Calculated properties

1. orthorhombic lead(II) zirconate: r2SCAN+rVV10 (remark: doubtful: it includes the strain energy of another functional's geometry) formation enthalpy -2.78 eV/atom
2. PbCdSe2 (R3m), Sb(Se) (3-fold site), sublattice concentration 1/14: rVV10 net spin magnetic moment per cell 0.978 μB, maximum site-projected spin moment 0.275 μB
3. La4InTe3 (I4/mmm), neutral In(i), relative to the pure elements, supercell of 32 atoms: r2SCAN+D3(BJ) E_form 2.69 eV
4. Ta2NbGe2 (P4/mbm), (100) surface, 3.4 Å film: DFT (PBEsol) E_surf 2.51 J m⁻²
5. Sr3Bi2Se6 (R-3m): HSE06+D3(BJ) theoretical maximum gap around the Fermi energy 1.165 eV, theoretical HOMO-LUMO gap 1.165 eV
6. Mo3VS4Te4 (Imm2), neutral Vac(Mo) (4-fold site), calculated in a cell of 24 atoms: r2SCAN+rVV10 near-Fermi-level density of states (DOS, window half-width ≈ 0.4 eV) 0.318 states/eV per atom
7. Ba2AuCu (11-20) (R3m), 9.1 Å thick film: HSE06 hybrid DFT near-Fermi-level density of states (DOS, window half-width ≈ 0.2 eV) 0.477 states/eV per atom
8. CaB2GeO6 (R-3), Bi(Ge), sublattice concentration 1/4: DFT (PBEsol) net spin magnetic moment per cell 1 μB, maximum site-projected spin moment 0.155 μB
9. Fe5Si (P-3m1), (11-20) surface, 7.9 Å film: HSE06 hybrid DFT (remark: doubtful) work function φ 4.66 eV
10. Sn2Se3Te (Pmn21): BEEF-vdW volume 30.5 Å^3/atom
11. CuCdHgAlSe4 (I-4): B3PW91 volume 25.5 Å^3/atom
12. M-yttrium orthotantalate (110), 14.2 Å thick film: r2SCAN+rVV10 theoretical smallest direct gap 4.502 eV; vs experimental value: bulk YTaO4 (C2/c): band gap = 5.0 eV (transmittance)
13. YTaN2O (Pnma), (001) surface, 11.0 Å film: r2SCAN+rVV10 ionization potential (IP) 5.19 eV
14. Nb4CoIr3Pb4 (P-43m): HSE06 hybrid DFT density 12.81 g/cm³, average nearest-neighbor distance 2.627 Å, lattice parameter a 6.196 Å, average distance from Ir to its 8 nearest neighbors 2.702 Å, average distance from Co to its 8 nearest neighbors 2.631 Å
15. Ba2SrAu6 (P6/mmm): PET-OMAD-S (machine-learned potential) formation enthalpy -0.64 eV/atom
16. rock-salt titanium(IV) carbide: DFT (PBEsol) near-Fermi-level density of states (DOS, window half-width ≈ 0.4 eV) 0.159 states/eV per atom
17. InAl5Sb6 (Cm), Te(Sb) (site 6 of 6), sublattice concentration 1/18: r2SCAN meta-GGA (remark: doubtful) cell parameter along the b axis 4.430 Å, c lattice constant 10.50 Å
18. GdAlO3 perovskite (Pnma): MVS maximum site-projected spin moment 6.754 μB; vs experimental value: ordered moment = 6.1 μB (for Gd, below 0.83 of the Néel temperature, neutron diffraction)
19. ZrTi2InB (P2/m): r2SCAN meta-GGA near-Fermi-level density of states (DOS, window half-width ≈ 0.4 eV) 0.642 states/eV per atom
20. ZrSe2Cl2, F(Cl) in a sheet, 8.33% F substitution: DFT (PBEsol) theoretical maximum gap around the Fermi energy 1.442 eV, theoretical HOMO-LUMO gap 1.442 eV
21. MgCdTe2 (Cm): r2SCAN meta-GGA volume 34.5 Å^3/atom
22. CsTe2O6 (Fd-3m), neutral Xe(i), calculated in a cell of 36 atoms: HSE06 hybrid DFT (remark: doubtful: the cells may differ in a second way, such as a distortion that only some of them made, so their differences needn't come from the stated change) near-Fermi-level density of states (DOS, window half-width ≈ 0.4 eV) 0.001 states/eV per atom
23. perovskite strontium hafnium sulfide, Sc(Sr), sublattice concentration 1/8: DFT (PBEsol) (remark: doubtful) substitution energy 1.18 eV
24. Nb3Ge2 (P4/mbm), neutral Nb(Ge), calculated in a cell of 30 atoms: r2SCAN meta-GGA near-Fermi-level density of states (DOS, window half-width ≈ 0.4 eV) 0.527 states/eV per atom